Crystal & Symmetry & System & measured & Functional & Theoretical E_gap [eV] \\
\hline
half-Heusler GeIrTa & - & - & band gap 1.64 eV (cubic half-Heusler (LiAlSi-type), ceramic, 300 K, UV-vis diffuse reflectance) & mTASK & 1.46 \\
B2 InRh & - & - & - & HISS & 0.00 \\
CdHgS4Zn2 & P-42m & - & - & HSE06 & 1.98 \\
GeNbTa & Fmmm & same cell size and shape as TaNbSi & - & r2SCAN & 0.00 \\
Ir2PtNiAl2 & P4mm & on the lattice of Co2PtNiAl2 & - & WC & 0.00 \\
Cl2Rb & I4/mmm & - & - & B1WC & 4.21 \\
MoTa2W2 & I4mm & +1% uniaxial strain parallel to [100] & - & HSE06 & 0.00 \\
PdP2 & C2/c & on the lattice of NiP2 & unstrained PdP2 (C2/c): band gap 0.65 eV & r2SCAN & 0.61 \\
Ba4Sr2ZrO8 & I4/mmm & - & - & r2SCAN & 3.19 \\
RbCsGaF5 & Pmmm & - & - & r2SCAN+D4 & 6.63 \\
CaFH3K2 & Immm & under biaxial strain of -0.5% in the (001) plane & - & DD-r2SCANH & 6.41 \\
KSr2SbO & P4/mmm & - & - & HSE06 & 1.14 \\